rocksalt-derived NbMg2N3 [C2/m] was studied in r2SCAN+D3(BJ)-ATM, where its formation energy equals -1.27 eV/atom.
Within vdW-DF3-opt2, orthorhombic Cs3AgF4 (cesium silver fluoride) [Immm] is found to have an electron effective mass of 0.62 m_e.
monoclinic Li2SrGeS2Se2 [C2] was studied in r²SCAN (remark: without LO-TO splitting), where its highest zone-center phonon equals 389 cm-1.
Within HSE06+D3(BJ), trigonal Zr2Sn3S10 (zirconium tin sulfide) [P-3m1] is found to have a volume of 21.6 Å³/atom.
cubic Y-Ni-Zn compound Y2NiZn [Fm-3m] was studied in GGA-PBEsol, where its density of states within about 0.2 eV of the Fermi level equals 0.598 states/eV per atom, its mean Fermi velocity equals 4.338 10⁵ m/s, its shear modulus (Hill average) equals 36.08 GPa, its Young's modulus (Hill average) equals 94.10 GPa, its elastic constant C11 equals 128.2 GPa and its elastic constant C12 equals 55.82 GPa.
Ga2Al2P3Sb [R3m] (+4.5% shear strain between [0001] and [1-100]) was studied in GGA-PBEsol, where its lowest optical phonon at the zone centre (negative if imaginary) equals 44.49 cm⁻¹.
Within HSEsol, tetragonal AuAlTe2 (gold aluminum telluride) [I-42d] is found to have a calculated band gap of 1.04 eV.
Within rSCAN, monoclinic Pd3PtGe4 (palladium platinum germanide) [Pm] is found to have a density of states within about 0.4 eV of the Fermi level of 0.267 states/eV per atom.
Within HSE, tetragonal CsIF [I4/mmm] (remark: without LO-TO splitting) is found to have a highest zone-center phonon of 233 cm-1.
HfTa2CN2 [Immm] was studied in GGA-PBEsol, where its volume equals 11.0 Å³/atom.
Within r²SCAN, monoclinic ZnCaSrTeO6 [Cm] is found to have a formation energy of -2.22 eV/atom.
rhombohedral Hg3Na2KSbP [R3m] was studied in rev-vdW-DF2, where its calculated band gap equals 0.00 eV.
Within HSE, scheelite lutetium orthovanadate (+0.5% biaxial strain in the (110) plane) is found to have a calculated smallest direct gap of 4.149 eV. In the lab, unstrained LuVO4 (I41/amd) shows a band gap of 3.79 eV (normal-incidence reflectance maximum).
orthorhombic Sc2S2Te [Immm] (+4.5% biaxial strain in the (100) plane) was studied in DFT-LDA, where its energy relative to the unstrained cell equals 35.28 meV/atom and its mean in-plane stress, positive in tension equals 5.057 GPa.
Within EAM (force field), AgCu5 [Cmmm] is found to have a bulk modulus of 109 GPa.
Within PET-OMAD-S (machine-learned potential), trigonal Nb2ZrTiN4 (niobium zirconium titanium nitride) [P3m1] (remark: without LO-TO splitting) is found to have a highest zone-center phonon of 672 cm-1.
tetragonal La-Y-Ga compound LaYGa2 [P4/mmm] was studied in rMS-RPBEl, where its formation energy equals -0.62 eV/atom.
Within rVV10, SnGeS3 [R-3] is found to have a lowest optical phonon at the zone centre (negative if imaginary) of 64.45 cm⁻¹.
trigonal Hg2Cd4STe5 [P3m1] (+1% biaxial strain in the (0001) plane) was studied in Stillinger-Weber (force field), where its volume equals 32.6 Å³/atom.
tetragonal Zn3SnS4 (zinc tin sulfide) [P4/mmm] was studied in GGA-PBEsol, where its volume equals 17.8 Å³/atom.
Within GGA-PBEsol, tetragonal K3Au2Br (potassium gold bromide) [P4/mmm] is found to have a shear modulus (Hill average) of 10.51 GPa, a Young's modulus (Hill average) of 26.44 GPa, an elastic constant C11 of 32.90 GPa, an elastic constant C12 of 10.07 GPa and an elastic constant C13 of 11.57 GPa.
Within MACE-MPA-0 (machine-learned potential), 2H-CuYO2 [P63/mmc] (-1% biaxial strain in the (0001) plane) is found to have an energy relative to the unstrained cell of 1.807 meV/atom and a mean in-plane stress, positive in tension of -1.824 GPa.
Within DFT-LDA, triclinic H3F2 [P1] (at 6 GPa) is found to have a lowest optical phonon at the zone centre (negative if imaginary) of 78.90 cm⁻¹.
Ca2AsPS6 [R3] (+0.5% biaxial strain in the (0001) plane) was studied in HSE12, where its calculated smallest direct gap equals 3.866 eV.
orthorhombic ScZnAlO4 (scandium zinc aluminum oxide) [Imma] was studied in GGA-PBEsol (remark: without LO-TO splitting), where its highest zone-center phonon equals 677 cm-1.
Within r²SCAN, cubic ZrRuSe (zirconium ruthenium selenide) [F-43m] (on the lattice of ZrRuTe) is found to have a density of states within about 0.2 eV of the Fermi level of 0.190 states/eV per atom and a mean Fermi velocity of 2.334 10⁵ m/s.
Within MACE-MPA-0+D3(BJ) (machine-learned potential), tetragonal Ba2LuAgO4 (barium lutetium silver oxide) [P4/mmm] (on the lattice of Ba2ScAgO4) (remark: without LO-TO splitting) is found to have a highest zone-center phonon of 674 cm-1.
tetragonal AgCuSc2Se4 (silver copper scandium selenide) [I-42m] was studied in GGA-PBEsol, where its electron effective mass equals 1.51 m_e.
monoclinic NbFr2SeI3Cl2 [Cm] was studied in r²SCAN, where its density equals 4.863 g/cm³, its mean distance to the nearest neighbour equals 2.896 Å, its lattice constant a equals 11.47 Å, its lattice constant b equals 11.11 Å, its lattice constant c equals 8.109 Å and its β of the conventional cell equals 135.0 °.
orthorhombic GeSi2 [Imma] (+1% uniaxial strain along [010]) was studied in r²SCAN (remark: without LO-TO splitting), where its highest zone-center phonon equals 500 cm-1.
monoclinic Ba-Pd-Sn compound BaPd2Sn2 [C2/m] was studied in r²SCAN, where its volume equals 25.3 Å³/atom.
rock-salt zirconium monocarbide [Fm-3m] (+1.5% biaxial strain in the (110) plane) was studied in GGA-PBEsol (remark: without LO-TO splitting), where its highest zone-center phonon equals 442 cm-1. Measurements on unstrained ZrC (Fm-3m) find a zone-centre TO phonon of 13 THz (zone-centre optical mode, TO and LO not distinguished).